{"formula": "NiGe₂F₆", "sg": "C2/m, no. 12", "xc": "r2SCAN+rVV10", "calculated E_g [eV]": 3.04}
{"formula": "SrCaTe₄", "sg": "P4/nbm, no. 125", "xc": "HSE06 hybrid DFT", "calculated E_g [eV]": 0.78}
{"formula": "LuAu₂", "sg": "P6/mmm, no. 191", "xc": "BEEF-vdW", "calculated E_g [eV]": 0.00}
{"formula": "PbMgSnS₃", "sg": "P3m1, no. 156", "xc": "MS0", "calculated E_g [eV]": 0.37}
{"formula": "TiNbCo₂Cu", "sg": "Ama2, no. 40", "xc": "HSE06 hybrid DFT", "calculated E_g [eV]": 0.00}
{"formula": "Zr₆CAs", "sg": "R3̄, no. 148", "xc": "HSE06 hybrid DFT", "calculated E_g [eV]": 0.00}
{"formula": "NbRu₄Al₃", "sg": "Cmmm, no. 65", "xc": "PBEsol+DMFT", "calculated E_g [eV]": 0.00}
{"formula": "tin monocarbide", "sg": "P3m1, no. 156", "xc": "HSE06 hybrid DFT", "calculated E_g [eV]": 1.69}
{"formula": "W2ReSSe5", "sg": "Cm", "case": "+1.5% biaxial strain in the (001) plane", "xc": "DFT-LDA", "calculated E_g [eV]": 0.00}
{"formula": "tungsten(VI) sulfide", "sg": "Pm3̄m, no. 221", "case": "-0.5% strain applied along the [111] axis", "xc": "HSE06 hybrid DFT", "calculated E_g [eV]": 0.00}
{"formula": "Ba2WMoO6", "sg": "Fm-3m", "case": "at 10 GPa", "xc": "OFR2", "calculated E_g [eV]": 0.00}
{"formula": "phenanthrene (C₁₄H₁₀)", "case": "under an applied pressure of 1 GPa", "xc": "N12-SX", "calculated E_g [eV]": 3.53}
{"formula": "NiPtBi₂O₈", "sg": "P2/m, no. 10", "xc": "HSE06 hybrid DFT", "calculated E_g [eV]": 0.00}
{"formula": "C₇H₅As", "sg": "Pc, no. 7", "xc": "GW (G0W0 from HSE06)", "calculated E_g [eV]": 4.74}
{"formula": "CuB₂GeO₆", "sg": "R3̄, no. 148", "case": "same cell size and shape as CdB₂GeO₆", "xc": "DFT (PBEsol)", "calculated E_g [eV]": 0.00}
{"formula": "ZrNiGe₂", "sg": "P4/nmm, no. 129", "xc": "r2SCAN meta-GGA", "calculated E_g [eV]": 0.00}
{"formula": "Cd₃HgS₄", "sg": "Amm2, no. 38", "xc": "HSE06 hybrid DFT", "calculated E_g [eV]": 1.76}
{"formula": "C₁₂H₂₄P₂Te₂", "sg": "P1̄, no. 2", "xc": "vdW-DF-cx", "remark": "doubtful: the cells may differ in a second way, such as a distortion that only some of them made, so their differences needn't come from the stated change", "calculated E_g [eV]": 0.00}
{"formula": "Cs2Ca2H2Cl3F", "sg": "Cmme", "xc": "r2SCAN+SOC", "calculated E_g [eV]": 4.14}
{"formula": "Ir₇In", "sg": "Fm3̄m, no. 225", "xc": "HSE06 hybrid DFT", "calculated E_g [eV]": 0.00}
{"formula": "LaNi₂AsN", "sg": "Cmcm, no. 63", "case": "sheared by +1.5% between the [001] and [010] axes", "observed": "unstrained LaNi2AsN (Cmcm): band gap = 0 eV (metallic, no gap)", "xc": "LAK", "calculated E_g [eV]": 0.00}
{"formula": "Co₃Ni₃Ge₂Si₂", "sg": "Cm, no. 8", "xc": "HSE06 hybrid DFT", "calculated E_g [eV]": 0.00}
{"formula": "Sn₆Al₂PN", "sg": "C2/m, no. 12", "xc": "r2SCAN meta-GGA", "calculated E_g [eV]": 0.00}
{"formula": "C₁₀H₄O₂S₄", "sg": "P1̄, no. 2", "xc": "r2SCAN+rVV10", "calculated E_g [eV]": 1.06}